At the PBEsol level, a neutral Ga vacancy (site 2 of 2) in AgCuGa2Se4 [I-4] (32-atom cell) shows a mean outward shift of the defect site's first shell of neighbours of -0.148 Å and a largest shift of a host atom of 0.156 Å.

According to PBE, In2SbBi [P4mm] has a lattice constant a of 4.913 Å and a lattice constant c of 4.991 Å.

According to PBEsol, the (111) surface of L12 TiZn3 [Pm-3m] (17.8 Å film) has a density of states within about 0.2 eV of the Fermi level of 0.764 states/eV per atom.

At the r2SCAN level, polar orthorhombic ZrO2 (100) (5.3 Å thick) shows an ionization energy of 7.65 eV.

At the rev-vdW-DF2 level, Ta2NbSi6 (001) [C222] (6.6 Å thick) shows a density of states within about 0.2 eV of the Fermi level of 0.849 states/eV per atom.

At the PBE+D3(BJ) level, InGaSb2 (11-20) [P3m1] (4.4 Å thick) shows an electron affinity of 3.54 eV.

At the RPBE level, ScVAl2 (110) [Pmmm] (4.6 Å thick) shows a work function of 3.75 eV.

At the PBEsol level, the (001) surface of Sc2TaNbO8 [Immm] (6.8 Å film) shows a surface energy of 0.41 J/m².

According to r2SCAN, the (100) surface of SrAuSi3 [I4mm] (8.9 Å film) (remark: doubtful: it includes the strain energy of another functional's geometry) has a surface energy of 0.76 J/m².

At the PBE level, Pt3Ni4 [C2/m] shows a density of states within about 0.2 eV of the Fermi level of 1.571 states/eV per atom, a spin polarisation near the Fermi level of -64.11 % and a largest spin moment on one atom of 0.761 μB.

According to PBEsol, a (110) film of PtNiZn2 (about 9 Å thick ({101} on the underlying tetragonal axes), with Co for the outermost Ni) has a magnetic moment of 0.15 μB per atom.

According to PBEsol+D3(BJ), a free-standing 2D crystal of CuI [P4/nmm] (1 monolayer) has an ionization energy of 4.74 eV. In the lab, CuI (F-43m) shows an ionisation energy of 5.2 eV.

At the MACE-MPA-0 (machine-learned potential) level, Na4SeSO8 [F222] shows a bulk modulus of 38 GPa.

At the vdW-DF-cx level, Au2CuSn3 (10-10) [P-3m1] (7.4 Å thick) shows a work function of 4.18 eV.

According to PBEsol, ZrTa2C3 [Immm] has a density of 11.80 g/cm³, a mean distance to the nearest neighbour of 2.233 Å, a lattice constant a of 3.185 Å, a lattice constant b of 4.515 Å, a lattice constant c of 9.574 Å and a mean distance from Ta to its 6 nearest neighbours of 2.243 Å.

According to PBEsol, V substituting for Mo in Ti2MoSi6 [C222] (1 in 4) has a substitution energy of 0.14 eV.

According to r2SCAN, a Zr(Hf)⁰ center in HfZrN2 [I4_1/amd] (32 atoms/cell) has a density of states within about 0.4 eV of the Fermi level of 0.311 states/eV per atom.

According to MS2, a free-standing 2D crystal of Bi2BrI3Cl2 (remark: doubtful: it includes the strain energy of another functional's geometry) has a formation energy of -0.76 eV per atom.

At the PET-MAD-S 1.6 (machine-learned potential) level, C54 TiSi2 (100) (4.7 Å thick) shows a surface energy of 2.09 J/m².

At the WC level, a Ni(Co) center (next to 6 Co, 1 Ge and 6 Si) in Co4GeSi3 [R3] (substituted fraction x = 1/16) shows a computed gap between filled and empty levels of 0.000 eV.

According to PBEsol, a Nb(Ta)⁰ center in TaNbC2 [P-6m2] (32 atoms/cell) has a density of states within about 0.4 eV of the Fermi level of 0.390 states/eV per atom.

According to HSE06, HfTiO4 (010) [P2_1/m] (7.3 Å thick) has a computed band gap of 5.04 eV. When HfTiO4 (orthorhombic, Pbcn) is measured, the optical gap is 3.42 eV (film, as deposited, indirect allowed transition, XPS Hf:Ti 0.48:0.52, optical absorption).

According to LDA, the (010) surface of Li2TaNbO6 [Amm2] (13.1 Å film) has an ionization energy of 8.00 eV.

According to HSEsol, w-BN (11-20) [P6_3mc] (12.8 Å thick) has a computed smallest direct gap of 5.679 eV. Experiment gives BN (hexagonal (layered), P63/mmc) a smallest direct gap of 6.42 eV (film, 300 K, photocurrent excitation spectroscopy).

At the LDA level, SnGe2S3 [P3m1] shows a computed smallest direct gap of 0.212 eV.

According to PBE, a Pt(Ni) center in PdNiSi [P31m] (substituted fraction x = 1/9) has a density of states within about 0.4 eV of the Fermi level of 0.255 states/eV per atom.

According to PBEsol, HgZrS3 [R-3c] has a bulk modulus of 88 GPa.

At the vdW-DF-cx level, Sc2InN3 (110) [I4/mmm] (6.7 Å thick) shows an ionization energy of 4.14 eV.

According to r2SCAN, La3Rh3SnSb2 [Amm2] (remark: doubtful: it includes the strain energy of another functional's geometry) has an energy of mixing from LaRhSn and LaRhSb in the P-62m structure of -25.11 meV/atom.

At the PBE level, Fe2CoMn (110) [P4/mmm] (3.9 Å thick) shows a work function of 4.75 eV.

At the PBEsol level, HfTiN (100) [Cmmm] (10.4 Å thick) shows a mean distance to the nearest neighbour of 2.107 Å, a distance between the film's outermost nuclei of 9.438 Å and a shortest distance between two atoms of 2.001 Å.

According to PBE, HfZrGeTiO8 [I-4] (remark: doubtful: the cell and its end members may not have kept one structure) has an energy of mixing from HfZr2TiO8 and HfGe2TiO8 in the I-4 structure of -50.10 meV/atom.